Computed values

When trigonal Ga3Al3As5Bi (P3m1, No. 156) is calculated with PET-OMat-S (machine-learned potential), the C44 is 30.21 GPa, the Poisson's ratio νH in the Hill approximation is 0.258, the vL (polycrystal) is 4.540 km s⁻¹, the vt (polycrystal) is 2.593 km s⁻¹ and the Debye temperature ΘD from the average sound velocity is 292.7 K.

We ran PBEsol on orthorhombic FeCoB (Ima2, No. 46) and found that its lattice parameter a is 4.148 Å, its b lattice parameter is 4.976 Å, its unit-cell parameter c is 4.968 Å, its theoretical density is 8.136 g/cc, its mean nearest-neighbour (NN) spacing is 2.104 Å and its shortest B nearest-neighbour distance is 2.074 Å.

When rhombohedral ordered FeGe0.25Si0.75 (R3, No. 146) is calculated with rSCAN (remark: doubtful: it includes the strain energy of another functional's geometry), the enthalpy of formation is -0.12 eV atom⁻¹.

We ran PBE+D3(BJ) on Mo3ReS6Se2 (Cm) (-2.25% biaxial strain in the (100) plane) and found that its computed VBM–CBM gap is 0.00 eV.

When orthorhombic ordered Cd0.1Zn0.9 (Amm2, No. 38) (at 2.5 GPa) is calculated with r2SCAN, the near-Fermi-level density of states (DOS, window half-width ≈ 0.2 eV) is 0.217 states/eV per atom.

We ran MACE-MPA-0 (machine-learned potential) on GeSi2 (P-3m1) and found that its frequency of the lowest Γ-point optical mode (negative values denote imaginary frequencies) is 78.01 cm^-1.

We ran PW91 on MgCdZn2O4 (Cm) (+1.5% uniaxial strain along [010]) and found that its strain energy is 0.814 meV atom⁻¹ and its applied uniaxial stress (σ > 0 for tension) is 1.223 GPa.

As measured, CaZnF4 (I41/a) has a volume of 13.00 Å³/atom (diffraction). When orthorhombic CaZnF4 (Cmmm, No. 65) is calculated with PBE, the volume is 14.2 Å^3/atom.

We ran PET-OMat-S (machine-learned potential) on tetragonal MnNi2 (I4/mmm, No. 139) and found that its bulk modulus B is 132 GPa.

Measurements on unstrained TiS (P63/mmc) find a volume of 15.18 Å³/atom (diffraction). When TiS (P63/mmc) (+0.5% uniaxial strain along [0001]) is calculated with PET-OMAD-S (machine-learned potential), the volume is 14.3 Å^3/atom.

When rhombohedral SnSi13 (R3, No. 146) is calculated with LDA, the enthalpy of formation is 0.03 eV atom⁻¹.

We ran PBE on rhombohedral MgCdSiGeO6 (R3, No. 146) (under biaxial strain of +0.75% in the (0001) plane) and found that its lattice parameter a is 5.038 Å, its unit-cell parameter c is 14.32 Å, its theoretical density is 5.277 g/cc, its mean nearest-neighbour (NN) spacing is 1.902 Å, its shortest Ge nearest-neighbour distance is 1.929 Å and its largest Ge–ligand distance in the first coordination shell is 1.958 Å.